| Crystal | Space group | Case | measured | Functional | Remark | Result |
|---|---|---|---|---|---|---|
| La$_2$Ir | P-3m1 | - | - | r2SCAN meta-GGA | - | lattice constant a 4.249 Å; lattice constant c 6.832 Å |
| Ti$_4$N$_3$ | Cmmm | - | - | r2SCAN meta-GGA | - | lattice constant a 5.959 Å; lattice constant b 8.405 Å; lattice constant c 2.997 Å |
| In$_2$AsPS$_4$Se$_4$ | C2 | - | - | r2SCAN meta-GGA | - | lattice constant a 8.364 Å; lattice constant b 9.402 Å; lattice constant c 5.843 Å; density 3.910 g/cm³; mean distance to the nearest neighbour 2.231 Å; mean distance from P to its 4 nearest neighbours 2.129 Å |
| Ca$_4$IrO$_6$ | R-3c | point defect Ga$_\text{Ir}$, 1/4 substitution | - | r2SCAN meta-GGA | - | lattice constant a 9.313 Å; lattice constant c 11.13 Å; mean distance from the doped site to its 6 nearest neighbours 2.017 Å; change in volume per atom -0.221 % |
| Ag3NO3Se | R3c | Au substituting for Ag, 1 in 12 | - | r2SCAN meta-GGA | - | lattice constant a 8.431 Å; lattice constant c 11.69 Å; mean distance from the doped site to its 2 nearest neighbours 2.048 Å; change in volume per atom 0.810 % |
| BaPdAg | P-6m2 | point defect Cd$_\text{Ag}$, 1/12 substitution | - | r2SCAN meta-GGA | - | lattice constant a 4.684 Å; lattice constant c 4.400 Å; mean distance from the doped site to its 3 nearest neighbours 2.685 Å; change in volume per atom 0.553 % |
| Ta$_3$Nb$_4$N$_7$ | I4/mmm | point defect B$_\text{N}$ (site 4 of 4), dopant: B, 14.3% | - | r2SCAN meta-GGA | - | lattice constant a 3.104 Å; lattice constant c 31.70 Å; mean distance from the doped site to its 6 nearest neighbours 2.191 Å; change in volume per atom 1.788 % |
| Na$_2$LiIrCl$_6$ | R3 | - | - | r2SCAN meta-GGA | - | lattice constant a 6.446 Å; lattice constant c 19.76 Å |
| MgAu$_5$Bi | P4/mmm | - | - | r2SCAN meta-GGA | - | lattice constant a 4.018 Å; lattice constant c 8.790 Å |
| titanite-type CaAlTaO$_5$ | - | point defect Cd$_\text{Al}$, 1/4 substitution | - | r2SCAN meta-GGA | - | lattice constant a 6.809 Å; lattice constant b 9.100 Å; lattice constant c 7.514 Å; mean distance from the doped site to its 4 nearest neighbours 2.105 Å; change in volume per atom 3.859 % |
| tetragonal Mo$_5$Si$_3$ | I4/mcm | point defect Sb$_\text{Si}$ (next to 8 Mo and 2 Si), 1/18 substitution | - | r2SCAN meta-GGA | - | lattice constant a 9.684 Å; lattice constant c 4.924 Å; mean distance from the doped site to its 10 nearest neighbours 2.671 Å; change in volume per atom 1.492 % |
| Sn$_2$BO$_3$Br | P321 | - | - | HSE06 hybrid DFT | - | lattice constant a 4.877 Å; lattice constant c 6.704 Å; density 4.523 g/cm³; mean distance to the nearest neighbour 1.906 Å; mean distance from Br to its 14 nearest neighbours 3.507 Å |
| Ti$_2$IrGe$_2$ | P4/mnc | - | - | r2SCAN meta-GGA | - | lattice constant a 6.414 Å; lattice constant c 7.421 Å; density 9.424 g/cm³; mean distance to the nearest neighbour 2.514 Å; shortest distance between two atoms 2.455 Å |
| NbIr2Co | P4/mmm | Mn substituting for Co, 1 in 8 | - | r2SCAN meta-GGA | doubtful | lattice constant a 3.895 Å; lattice constant c 3.740 Å; mean distance from the doped site to its 12 nearest neighbours 2.740 Å; change in volume per atom 2.013 % |
| Ta$_5$NbW$_6$ | Immm | - | - | r2SCAN meta-GGA | - | lattice constant a 4.567 Å; lattice constant b 6.456 Å; lattice constant c 13.66 Å |
| SrRuSn$_3$ | I4mm | point defect Al$_\text{Sn}$ (6-fold site), 1/15 substitution | - | r2SCAN meta-GGA | - | lattice constant a 4.789 Å; lattice constant c 11.19 Å; mean distance from the doped site to its 2 nearest neighbours 2.396 Å; change in volume per atom -0.885 % |
| orthorhombic BaSi2 | Pnma | - | a = 8.92, b = 6.75, c = 11.57 Å (diffraction, on the paper's own axes) | HSE06 hybrid DFT | - | lattice constant a 9.025 Å; lattice constant b 6.724 Å; lattice constant c 11.54 Å |
| γ-MnO$_2$ | C2/m | - | MnO2 (rutile, P42/mnm): density = 5.026 g/cm³ | HSE06 hybrid DFT | not the ground state | lattice constant a 13.50 Å; lattice constant b 2.851 Å; lattice constant c 4.497 Å; density 5.009 g/cm³; mean distance to the nearest neighbour 1.873 Å; β of the conventional cell 92.86 ° |
| Ca$_2$Pd$_3$Sb$_2$ | C2/m | - | - | r2SCAN meta-GGA | - | lattice constant a 10.89 Å; lattice constant b 4.348 Å; lattice constant c 6.979 Å |
| MoReSn$_2$S$_8$ | P-6m2 | point defect Al$_\text{Sn}$, dopant: Al, 12.5% | - | r2SCAN+D3(BJ) | - | lattice constant a 3.372 Å; lattice constant c 24.11 Å; mean distance from the doped site to its 6 nearest neighbours 2.440 Å; change in volume per atom -1.708 % |
| Pd$_7$CuAs$_2$ | I4/mmm | - | - | r2SCAN meta-GGA | - | lattice constant a 3.978 Å; lattice constant c 19.82 Å; density 10.14 g/cm³; mean distance to the nearest neighbour 2.539 Å; shortest distance between two atoms 2.464 Å |
| SrTaIr$_2$Al | I-4m2 | point defect Si$_\text{Al}$, 1/5 substitution | - | r2SCAN meta-GGA | - | lattice constant a 4.218 Å; lattice constant c 11.25 Å; mean distance from the doped site to its 4 nearest neighbours 2.496 Å; change in volume per atom -0.541 % |
| Ba$_8$Rh$_3$Ag | R-3m | - | - | r2SCAN meta-GGA | - | lattice constant a 9.228 Å; lattice constant c 21.81 Å |
| AuBi2As | R3m | Sn substituting for Bi (site 1 of 2), 12.5% Sn | - | r2SCAN meta-GGA | - | lattice constant a 4.000 Å; lattice constant c 22.48 Å; mean distance from the doped site to its 6 nearest neighbours 2.910 Å; change in volume per atom -1.310 % |